{"compound": "Gd₃Na₂InS₆", "space_group": "C2/m", "method": "PBEsol", "lowest zone-center optical phonon frequency (negative if imaginary) [cm-1]": 66.98}
{"compound": "ZrNiGe", "space_group": "P4/nmm", "method": "PBEsol", "basal-plane ρλ [10⁻¹⁶ Ω m²]": 14.71, "bulk resistivity × MFP, c direction [10⁻¹⁶ Ω m²]": 38.75, "Voigt-Reuss-Hill Poisson ratio ν_VRH": 0.275, "longitudinal acoustic velocity (polycrystalline average) [km/s]": 5.840, "speed of sound (shear waves, polycrystal) [km/s]": 3.252, "θ_D from the mean sound velocity [K]": 432.9}
{"compound": "purple plague (gold dialuminide)", "space_group": "Fm-3m", "system": "-1.5% biaxial strain in (111), no Poisson relaxation", "method": "HSEsol+SOC", "density of states N(E) averaged over approximately E_F ± 0.2 eV [states/eV per atom]": 0.248, "mean Fermi velocity ⟨v_F⟩ [10⁵ m/s]": 11.68, "total energy per atom referenced to zero strain [meV atom⁻¹]": 6.775, "average in-plane stress (σ_xx + σ_yy)/2 (tensile > 0) [GPa]": -4.362}
{"compound": "LiSc₂NbO₆", "space_group": "R3", "method": "PBEsol0+SOC", "calculated direct band gap [eV]": 6.353, "G_H [GPa]": 69.45, "E_Hill [GPa]": 174.2, "elastic constant C11 [GPa]": 259.8, "elastic constant C12 [GPa]": 111.7, "elastic constant C13 [GPa]": 50.27}
{"compound": "Ca3MgPSbI2", "space_group": "Pm", "system": "on the lattice of Ca3MgPAsI2", "method": "DSH", "calculated direct band gap [eV]": 1.702}
{"compound": "Hf4CN3", "space_group": "Pmmm", "method": "HISS", "remark": "without LO-TO splitting", "highest Γ-point phonon frequency [cm-1]": 642}
{"compound": "Cs₂KOI", "space_group": "P4/mmm", "method": "HSE06", "volume per atom [Å^3/atom]": 38}
{"compound": "ScAu", "space_group": "P4/nmm", "method": "PBEsol", "volume per atom [Å^3/atom]": 20, "experiment": "ScAu (Pm-3m): volume = 19.14 Å³/atom (diffraction)"}
{"compound": "BaNiO₂", "space_group": "Cmcm", "system": "under +1.2% shear between [001] and [010]", "method": "r²SCAN", "lowest zone-center optical phonon frequency (negative if imaginary) [cm-1]": 37.22}
{"compound": "ordered Ta₀.₅Nb₀.₅CoSi", "space_group": "P-4m2", "system": "-0.75% biaxial strain parallel to (001)", "method": "r²SCAN", "volume per atom [Å^3/atom]": 14}
{"compound": "Al₄GeO₈", "space_group": "C2/m", "method": "r2SCAN+D3(BJ)", "remark": "doubtful: it includes the strain energy of another functional's geometry", "formation energy [eV atom⁻¹]": -3.0}
{"compound": "aluminum(III) oxide", "space_group": "P6₃/mmc", "system": "under an applied pressure of 8 GPa", "method": "PBEsol", "lowest zone-center optical phonon frequency (negative if imaginary) [cm-1]": 158.6, "isotropic average of the lattice thermal conductivity tensor at 300 K [W/(m·K)]": 22.71, "κ_ph(300 K) perpendicular to the c axis [W/(m·K)]": 22.08, "κ_L along the c axis at 300 K [W/(m·K)]": 23.98, "average lattice thermal conductivity of the isotopically pure crystal at 300 K [W/(m·K)]": 22.74, "experiment": "Al2O3 (R-3c) at ambient pressure: thermal conductivity = 29 W/(m K) (density 3800 kg/m3); Al2O3 (corundum, R-3c) at ambient pressure: thermal conductivity = 0.3 W/(cm K) (in the basal plane, 298 K); Al2O3 (sapphire, R-3c) at ambient pressure: thermal conductivity = 0.4 W/(cm K) (single crystal, along c, 300 K)"}
{"compound": "Zr4GaC2S", "space_group": "P-6m2", "method": "PBEsol", "bulk resistivity at room temperature [μΩ·cm]": 25}
{"compound": "MgZr2Zn", "space_group": "P4mm", "method": "MACE-MPA-0 (machine-learned potential)", "formation energy [eV atom⁻¹]": -0.1}
{"compound": "ordered MgS₀.₅Se₀.₅", "space_group": "P-4m2", "system": "+1.5% biaxial strain parallel to (100)", "method": "r²SCAN", "total energy per atom referenced to zero strain [meV atom⁻¹]": 3.131, "average in-plane stress (σ_xx + σ_yy)/2 (tensile > 0) [GPa]": 1.405}
{"compound": "ScSb₃Se₆", "space_group": "R3m", "method": "PET-OMat-S+D3(BJ) (machine-learned potential)", "remark": "without LO-TO splitting", "highest Γ-point phonon frequency [cm-1]": 268}
{"compound": "WTaCu₂", "space_group": "P-6m2", "method": "PET-OMAD-S (machine-learned potential)", "volume per atom [Å^3/atom]": 14}
{"compound": "NaVCl₃", "space_group": "P6₃/mmc", "method": "PBEsol+SOC", "remark": "not the ground state", "largest local spin magnetic moment μ_spin [μB]": 2.581, "largest orbital moment magnitude on any atom [μB]": 0.033}
{"compound": "PtAg₃", "space_group": "Pm-3m", "method": "BLYP", "density of states N(E) averaged over approximately E_F ± 0.4 eV [states/eV per atom]": 0.301}
{"compound": "SrSe₄", "space_group": "C2/c", "method": "HSE06", "remark": "doubtful: this method may have relaxed the cell to another structure than the given one", "electron effective mass [m_0]": 0.44}
{"compound": "Re₃Si₄", "space_group": "I4/mmm", "method": "r²SCAN", "remark": "without LO-TO splitting", "highest Γ-point phonon frequency [cm-1]": 438}
{"compound": "ordered In₀.₅Ga₀.₅Bi", "space_group": "Pmm2", "method": "TASK", "remark": "doubtful", "mean Fermi velocity ⟨v_F⟩ [10⁵ m/s]": 10.89}
{"compound": "BaSr2Mg", "space_group": "Fm-3m", "method": "r²SCAN", "remark": "doubtful: two programs disagree under PBEsol", "bulk resistivity at room temperature [μΩ·cm]": 49}
{"compound": "ordered Mg₀.₇₅Hg₀.₂₅O", "space_group": "P4/mmm", "method": "SevenNet-l3i5 (machine-learned potential)", "volume per atom [Å^3/atom]": 11}